DFT results

When V4GeSn3 [Amm2] is calculated with r²SCAN+rVV10, the cell volume per atom is 19.2 Å³ per atom.

When epsilon-indium monoselenide is calculated with r²SCAN+D3(BJ), the cell volume per atom is 29.6 Å³ per atom.

When YLuPSbO$_8$ [I$\bar{4}$m2] is calculated with DFT (PBEsol), the cell volume per atom is 13.0 Å³ per atom.

We ran DFT-LDA on Al2GeS [I-42d] (-1% biaxial strain in the (110) plane) and found that its cell volume per atom is 20.9 Å³ per atom.

We ran HSE06 hybrid DFT on SrPb$_4$Se$_2$S$_3$ [Immm] and found that its cell volume per atom is 28.0 Å³ per atom.

When CdS [Cmc21] is calculated with PET-OMAD-S (machine-learned potential), the cell volume per atom is 24.8 Å³ per atom. In the lab, CdS (F-43m) shows a volume of 24.81 Å³/atom (diffraction).

We ran DFT-LDA on K$_2$MnI$_5$Br [I4mm] and found that its cell volume per atom is 33.8 Å³ per atom.

When Pt$_3$Au$_2$ [R$\bar{3}$m] is calculated with BEEF-vdW, the cell volume per atom is 16.9 Å³ per atom.

When VZr$_2$TiN$_4$ [Cmmm] is calculated with DFT (PBEsol), the cell volume per atom is 10.6 Å³ per atom.

When PbGe$_3$ [P$\bar{4}$m2] is calculated with WC, the cell volume per atom is 27.0 Å³ per atom.

When TiPtSSe$_3$ [Pm] is calculated with BEEF-vdW, the cell volume per atom is 23.2 Å³ per atom.

When TiRuCN [P$\bar{3}$m1] is calculated with DFT (PBEsol), the cell volume per atom is 9.8 Å³ per atom.

We ran r2SCAN meta-GGA on Ta$_2$TiN$_3$ [Cm] and found that its cell volume per atom is 10.4 Å³ per atom.

When W7Ge [Pm-3] is calculated with r²SCAN+SOC, the cell volume per atom is 15.8 Å³ per atom.

When Cs$_2$SiCl$_5$Br [I4mm] is calculated with r2SCAN meta-GGA, the cell volume per atom is 31.0 Å³ per atom.

We ran HSE06 hybrid DFT on ordered BeHgS$_{0.5}$Te$_{1.5}$ [Pmm2] and found that its cell volume per atom is 26.0 Å³ per atom.